Ca2Pd (space group I4/mmm) was studied in DFT (PBEsol) (remark: without LO-TO splitting), where its maximum zone-center phonon frequency (no LO-TO splitting) equals 211 cm^-1. Within DFT (r2SCAN), cubic perovskite barium metasilicate (remark: without LO-TO splitting) is found to have a maximum zone-center phonon frequency (no LO-TO splitting) of 531 cm^-1. Within PET-OMat-S (machine-learned potential), monoclinic Li2HgSnSeTe3 (space group Cm) (under uniaxial strain of +0.8% in the [010] direction) (remark: without LO-TO splitting) is found to have a maximum zone-center phonon frequency (no LO-TO splitting) of 339 cm^-1. cubic aluminium monotelluride (space group Fm-3m) was studied in DFT (PBEsol) (remark: without LO-TO splitting), where its maximum zone-center phonon frequency (no LO-TO splitting) equals 151 cm^-1. Within DFT (r2SCAN), rock-salt ScSe (space group Fm-3m) (+1.5% biaxial strain in the (110) plane) (remark: without LO-TO splitting) is found to have a maximum zone-center phonon frequency (no LO-TO splitting) of 237 cm^-1. rhombohedral tetraaluminium tricarbide was studied in DFT (PBEsol) (remark: without LO-TO splitting), where its maximum zone-center phonon frequency (no LO-TO splitting) equals 858 cm^-1. When Al4C3 (R-3m) is measured, the highest zone-centre phonon is 864.4 cm⁻¹ (powder, Raman). Within PET-OMat-S+D3(BJ) (machine-learned potential), WAlO4 (space group C2/m) (-0.5% biaxial strain in the (010) plane) (remark: doubtful; without LO-TO splitting) is found to have a maximum zone-center phonon frequency (no LO-TO splitting) of 849 cm^-1. monoclinic CaZn2Ga2N4 (space group Cm) was studied in PET-OMat-S (machine-learned potential) (remark: without LO-TO splitting), where its maximum zone-center phonon frequency (no LO-TO splitting) equals 696 cm^-1. Within hybrid DFT (HSE06), rhombohedral Y6WO12 (space group R-3) (under uniaxial strain of -1.2% in the [0001] direction) (remark: without LO-TO splitting) is found to have a maximum zone-center phonon frequency (no LO-TO splitting) of 826 cm^-1. Within hybrid DFT (HSE06), trigonal LaAgCdSb2 (space group P3m1) (at a pressure of 2 GPa) (remark: without LO-TO splitting) is found to have a maximum zone-center phonon frequency (no LO-TO splitting) of 149 cm^-1. Within r²SCAN+D3(BJ), monoclinic Al4Se3S3 (space group Cm) (+1% [001] uniaxial strain, lateral dimensions fixed) (remark: without LO-TO splitting) is found to have a maximum zone-center phonon frequency (no LO-TO splitting) of 512 cm^-1. Within DFT (r2SCAN), cubic barium difluoride (space group Fm-3m) (biaxial ε∥ = -0.8%, (110) plane) (remark: without LO-TO splitting) is found to have a maximum zone-center phonon frequency (no LO-TO splitting) of 250 cm^-1. In the lab, unstrained BaF2 (fluorite, Fm-3m) shows a highest zone-centre phonon of 240.9 cm⁻¹ (single crystal, 300 K, Raman spectroscopy). Within DFT (r2SCAN), cubic IrPS (space group P213) (under uniaxial strain of +3.6% in the [001] direction) (remark: without LO-TO splitting) is found to have a maximum zone-center phonon frequency (no LO-TO splitting) of 465 cm^-1. Within DFT (PBEsol), trigonal HgCd2SSe2 (space group P3m1) (at the lattice parameters of HgZn2SSe2) (remark: without LO-TO splitting) is found to have a maximum zone-center phonon frequency (no LO-TO splitting) of 330 cm^-1. Within PET-OMat-S (machine-learned potential), tetragonal CaPtAsN (space group P4/nmm) (remark: without LO-TO splitting) is found to have a maximum zone-center phonon frequency (no LO-TO splitting) of 773 cm^-1. Within DFT (r2SCAN), cubic TaNbV4 (space group F-43m) (at the lattice parameters of ZrNbV4) (remark: without LO-TO splitting) is found to have a maximum zone-center phonon frequency (no LO-TO splitting) of 317 cm^-1.